Computed values

With MACE-MPA-0+D3(BJ) (machine-learned potential), we obtain for CaPbZrHfO6 (space group I-4) an enthalpy of formation of -3.11 eV atom⁻¹.
Calculations on AgSb2Au (space group Cmmm, no. 65) with revPBE (remark: doubtful: it includes the strain energy of another functional's geometry) yield an enthalpy of formation of 0.24 eV atom⁻¹.
With PET-OMat-S (machine-learned potential), we obtain for ordered CsAuBr2.5Cl0.5 (space group Fmm2, no. 42) an enthalpy of formation of -1.08 eV atom⁻¹.
Calculations on KBiZrTiO6 (space group Cm, no. 8) with PBE yield an enthalpy of formation of -2.49 eV atom⁻¹.
With PET-MAD-S 1.6 (machine-learned potential), we obtain for HfTi5N6 (space group P-6m2, no. 187) an enthalpy of formation of -1.89 eV atom⁻¹.
Calculations on Cd4Pd3AuPb4 (space group C222, no. 21) with PBE (remark: doubtful: it includes the strain energy of another functional's geometry) yield an enthalpy of formation of -0.17 eV atom⁻¹.
Calculations on TlCuTiN2 (space group P-4m2, no. 115) with r2SCAN yield an enthalpy of formation of -0.38 eV atom⁻¹.
Calculations on Li13Al5 (space group P-3m1, no. 164) with PBEsol yield an enthalpy of formation of -0.11 eV atom⁻¹.
Calculations on rhombohedral BiAlO3 (space group R3c, no. 161) with PBE (remark: doubtful: it includes the strain energy of another functional's geometry) yield an enthalpy of formation of -2.04 eV atom⁻¹.
Calculations on Na2NiAs2 (space group Cmcm, no. 63) with PBE yield an enthalpy of formation of -0.38 eV atom⁻¹.
Calculations on ordered Ba0.5Ca0.5RuO3 (space group I-42m, no. 121) with SCAN (remark: doubtful: it includes the strain energy of another functional's geometry) yield an enthalpy of formation of -1.99 eV atom⁻¹.
Calculations on BiPd (space group P21/c) with PBE yield an enthalpy of formation of -0.29 eV atom⁻¹.
Calculations on In2GaAs2Sb (space group P3m1, no. 156) with PBEsol yield an enthalpy of formation of -0.13 eV atom⁻¹.
With r2SCAN, we obtain for TaVN2 (space group P-6, no. 174) (remark: doubtful: it includes the strain energy of another functional's geometry) an enthalpy of formation of -1.29 eV atom⁻¹.
Calculations on HgSO4 (space group Pmn21, no. 31) with PBE yield an enthalpy of formation of -0.99 eV atom⁻¹. In the lab, HgSO4 (Pmn21) shows a formation enthalpy of -707.4 kJ/mol (powder, standard thermochemical table).
With PBEsol, we obtain for Cs2LiAlI6 (space group P4/mmm, no. 123) an enthalpy of formation of -1.25 eV atom⁻¹.
Calculations on ordered PtGe0.5Si0.5 (space group P4/mmm, no. 123) with PBE yield an enthalpy of formation of -0.23 eV atom⁻¹.
Calculations on ZnSO4 (space group F-43m) with PBE+D3(BJ) yield an enthalpy of formation of -1.22 eV atom⁻¹. When ZnSO4 (orthorhombic, Pnma) is measured, the formation enthalpy is -978.2 kJ/mol (298 K).
With PBE, we obtain for NaAg2Br2I (space group P3m1) (remark: doubtful: it includes the strain energy of another functional's geometry) an enthalpy of formation of -0.80 eV atom⁻¹.
With LDA, we obtain for AgVTe2 (space group R-3m, no. 166) (remark: not the ground state; doubtful: it includes the strain energy of another functional's geometry) an enthalpy of formation of -0.03 eV atom⁻¹.
Calculations on Cs4TiSnCl12 (space group P4/mmm, no. 123) with PET-MAD-S 1.6 (machine-learned potential) yield an enthalpy of formation of -1.99 eV atom⁻¹.
Calculations on Mo6PtAl (space group Pm-3, no. 200) with LAK (remark: doubtful: it includes the strain energy of another functional's geometry) yield an enthalpy of formation of -0.16 eV atom⁻¹.
Calculations on rock-salt SiC (space group Fm-3m) with PBE+rVV10L (remark: doubtful: it includes the strain energy of another functional's geometry) yield an enthalpy of formation of 0.45 eV atom⁻¹. As measured, SiC (cubic, beta, F-43m) has a formation enthalpy of -65.3 kJ/mol (298.15 K).
With MACE-MPA-0 (machine-learned potential), we obtain for Ta2NbN3 (space group P-62m, no. 189) an enthalpy of formation of -1.02 eV atom⁻¹.